{"formula": "Bi3 Li1 O6", "sg": "R3", "xc": "r2SCAN+rVV10", "cell volume per atom [Å3/atom]": 13.8}
{"formula": "Au3 K1 Sn3", "sg": "Pmmn", "xc": "r²SCAN", "cell volume per atom [Å3/atom]": 24.3, "expt.": "volume 23.64 Å³/atom (293 K, diffraction)"}
{"formula": "TiNiAl5", "sg": "P4/mmm", "xc": "r²SCAN", "cell volume per atom [Å3/atom]": 15.2}
{"formula": "Hf1 O4 Sn1", "sg": "P2_12_12", "xc": "r²SCAN", "cell volume per atom [Å3/atom]": 12.1}
{"formula": "Ca1 Cl2 Se1 Sr1", "sg": "P3m1", "xc": "r2SCAN+rVV10", "cell volume per atom [Å3/atom]": 27.9}
{"formula": "Cl8 Ir1 Pt1", "sg": "C222", "xc": "r2SCAN+rVV10", "cell volume per atom [Å3/atom]": 23.7}
{"formula": "Ir2 P1", "sg": "Fm-3m", "xc": "r²SCAN", "cell volume per atom [Å3/atom]": 14.2, "expt.": "volume 14.19 Å³/atom (diffraction)"}
{"formula": "K2 Mo1 O4", "sg": "Pna2_1", "xc": "r²SCAN", "cell volume per atom [Å3/atom]": 18.6, "expt.": "K2 Mo1 O4 (C2/m): volume 18.21 Å³/atom (diffraction)"}
{"formula": "Ru1 Y1", "sg": "Pm-3m", "xc": "PBE", "cell volume per atom [Å3/atom]": 19.8}
{"formula": "hexagonal ZnTiO3", "xc": "HSE06", "cell volume per atom [Å3/atom]": 10.3}
{"formula": "PbCl2-type LaHO", "xc": "vdW-DF-cx", "cell volume per atom [Å3/atom]": 14.4}
{"formula": "Rb2AgCl3", "sg": "Pnma", "xc": "r2SCAN+rVV10", "cell volume per atom [Å3/atom]": 29.6}
{"formula": "SrPb2O2Cl2", "sg": "C2/m", "xc": "HSE06+D3", "cell volume per atom [Å3/atom]": 23.2}
{"formula": "Li3 P2 Pd1 Sr4", "sg": "R3m", "xc": "r²SCAN", "cell volume per atom [Å3/atom]": 26.7}
{"formula": "Al2 S4 Sr1", "sg": "P2_1", "xc": "r²SCAN", "cell volume per atom [Å3/atom]": 24.8}
{"formula": "Al1 Mo2 O8 Rb1", "sg": "P-3m1", "xc": "PBE0", "cell volume per atom [Å3/atom]": 17.2}
{"formula": "H4 In1 O4 Rb1", "sg": "I-4", "xc": "r²SCAN", "cell volume per atom [Å3/atom]": 12.9}
{"formula": "vacancy-ordered double perovskite Cs2TeCl6", "xc": "r2SCAN+rVV10", "cell volume per atom [Å3/atom]": 31.0, "expt.": "volume 31.69 Å³/atom (diffraction)"}
{"formula": "As10 Bi3 Ni11", "sg": "P2_1/m", "xc": "r²SCAN", "cell volume per atom [Å3/atom]": 16.1}
{"formula": "Cu13 Sr4", "sg": "R-3m", "xc": "PBE", "cell volume per atom [Å3/atom]": 20.8}
{"formula": "Bi1 Ca2 O6 V1", "sg": "Cmc2_1", "xc": "r²SCAN", "cell volume per atom [Å3/atom]": 14.7}
{"formula": "Ce4 Rh11 Sr2", "sg": "P-3m1", "xc": "PBE", "cell volume per atom [Å3/atom]": 19.7}
{"formula": "VCr2C2", "sg": "Cmcm", "xc": "r²SCAN", "cell volume per atom [Å3/atom]": 9.6, "expt.": "volume 9.27 Å³/atom (diffraction)"}
{"formula": "O3 Se1 Tl2", "sg": "P-3m1", "xc": "r2SCAN+rVV10", "cell volume per atom [Å3/atom]": 20.3}
{"formula": "HgUO4", "sg": "Cmmm", "xc": "r2SCAN+rVV10", "cell volume per atom [Å3/atom]": 15.1}
{"formula": "CsRh2Sb2", "sg": "I4/mmm", "xc": "r²SCAN", "cell volume per atom [Å3/atom]": 28.1}
{"formula": "Hf1 Sc2", "sg": "Cmcm", "xc": "r²SCAN", "cell volume per atom [Å3/atom]": 23.7}
{"formula": "Sb1 Tb1 Zr1", "sg": "I4/mmm", "xc": "r2SCAN+rVV10", "cell volume per atom [Å3/atom]": 25.2}
{"formula": "Ni5 Sc3", "sg": "Cmmm", "xc": "r²SCAN", "cell volume per atom [Å3/atom]": 14.0}
{"formula": "MnP-type WP", "sg": "Pnma", "xc": "r²SCAN", "cell volume per atom [Å3/atom]": 14.5, "expt.": "volume 14.39 Å³/atom (diffraction)"}
{"formula": "Heusler Pd2ZrAl", "sg": "Fm-3m", "xc": "r²SCAN", "cell volume per atom [Å3/atom]": 16.6}
{"formula": "Y2Ru2Al", "sg": "Immm", "xc": "r²SCAN", "cell volume per atom [Å3/atom]": 20.0}